Calculated properties

r2SCAN gives Hg3Se5TeZn3 in P3m1, No. 156 a cell volume per atom of 27.1 Å3/atom.
r2SCAN+D3(BJ) predicts that Sn2PtS6 in C2/m (-1.5% biaxial strain in the (001) plane) has a cell volume per atom of 21.2 Å3/atom.
SevenNet-l3i5 (machine-learned potential) predicts that HfHgO3 in R-3, No. 148 (P = 6 GPa) has a cell volume per atom of 13.6 Å3/atom.
SevenNet-l3i5 (machine-learned potential) predicts that Co4LaSn2Y2 in C2/m, No. 12 has a cell volume per atom of 20.0 Å3/atom.
PBEsol predicts that anatase titanium dioxide in I4_1/amd, No. 141 has a cell volume per atom of 11.3 Å3/atom. Experiment gives it a volume of 12.01 Å³/atom (diffraction).
r2SCAN predicts that ordered Ge0.4Si0.6 in Imma, No. 74 (+2% (010) biaxial strain) has a cell volume per atom of 21.7 Å3/atom.
MACE-MPA-0 (machine-learned potential) gives γ-trititanium pentoxide a cell volume per atom of 10.8 Å3/atom. In experiments on it, the volume is 10.68 Å³/atom (300 K, diffraction).
PBEsol predicts that Fe4SiGe3 in Cm (spins ferromagnetic) has a cell volume per atom of 12.8 Å3/atom.
r2SCAN+D4 predicts that BGaN2 in P-6m2, No. 187 (P = 1 GPa) has a cell volume per atom of 12.2 Å3/atom.
PBEsol predicts that Ag2Fe in Pnma, No. 62 has a cell volume per atom of 15.1 Å3/atom.
MACE-MPA-0 (machine-learned potential) predicts that CrMoO6 in P4/mmm (at 7.5 GPa) has a cell volume per atom of 13.0 Å3/atom.
MACE-MPA-0 (machine-learned potential) gives CoGa8La2 in P4/mmm, No. 123 a cell volume per atom of 20.2 Å3/atom.
r2SCAN predicts that calcium ferrite-type CaAl2O4 has a cell volume per atom of 9.4 Å3/atom. Measurements on CaAl2O4 (P21/c) find a volume of 12.73 Å³/atom (diffraction).
MEAM (force field) predicts that MoPd7 in I4/mmm, No. 139 (-1.5% (100) biaxial strain) has a cell volume per atom of 14.6 Å3/atom.
PBEsol+D3(BJ) gives selenium disulfide (SeS2) in R-3m, No. 166 a cell volume per atom of 19.5 Å3/atom.
HSE03 predicts that Re8V in I4/mmm, No. 139 has a cell volume per atom of 14.5 Å3/atom.
r2SCAN predicts that O4TaTi in I-4m2, No. 119 has a cell volume per atom of 12.6 Å3/atom.
r2SCAN gives CuNbO3 in P21/c (-2% biaxial strain in the (001) plane) a cell volume per atom of 10.9 Å3/atom. In experiments on unstrained CuNbO3 (C2/m), the volume is 13.54 Å³/atom (diffraction).
BEEF-vdW gives Cd3SeTe2 in I4/mmm (at 3 GPa) a cell volume per atom of 26.5 Å3/atom.
HSE06 gives Ag2HgS3SiTe in Cm, No. 8 (+1% (010) biaxial strain) a cell volume per atom of 24.8 Å3/atom.
MACE-MPA-0 (machine-learned potential) predicts that Ca2VO4 in I4/mmm has a cell volume per atom of 12.4 Å3/atom.
WC gives Ag2CuRbSe2 in C2/m, No. 12 (remark: doubtful: it relaxed to a cell whose proportions differ from the given one's by over 8%) a cell volume per atom of 28.0 Å3/atom.
PET-OMAD-S (machine-learned potential) predicts that La438 (La4Ni3O8) in I4/mmm, No. 139 (P = 6 GPa) has a cell volume per atom of 12.8 Å3/atom. As measured, La4Ni3O8 (I4/mmm) at ambient pressure has a volume of 13.72 Å³/atom (diffraction).
HISS predicts that discandium carbide (Sc2C) in P-3m1, No. 164 (P = 4 GPa) has a cell volume per atom of 17.2 Å3/atom.
r2SCAN gives AlC2Mo2Ti MAX phase a cell volume per atom of 12.1 Å3/atom.
rev-vdW-DF2 gives BrClO2Tl2 in Pmm2, No. 25 a cell volume per atom of 22.5 Å3/atom.
vdW-DF3-opt2 gives cadmium oxide (CdO) in P6_3mc, No. 186 (P = 4 GPa) a cell volume per atom of 16.0 Å3/atom. In experiments on CdO (Fm-3m) at ambient pressure, the volume is 12.94 Å³/atom (diffraction).
PBEsol gives C2MoV2 in Cmc2_1, No. 36 a cell volume per atom of 10.1 Å3/atom.
PBEsol gives DyGa2LaNi4 in P-6m2, No. 187 a cell volume per atom of 16.7 Å3/atom.
PET-OMAD-S+D3(BJ) (machine-learned potential) gives BiSb5Te9 in P3m1 a cell volume per atom of 29.9 Å3/atom.
PBEsol predicts that CuGe2Mn5 in Amm2, No. 38 (-3% [010] uniaxial strain) has a cell volume per atom of 11.5 Å3/atom.
r2SCAN predicts that BiO6PtTl in P312, No. 149 has a cell volume per atom of 13.2 Å3/atom.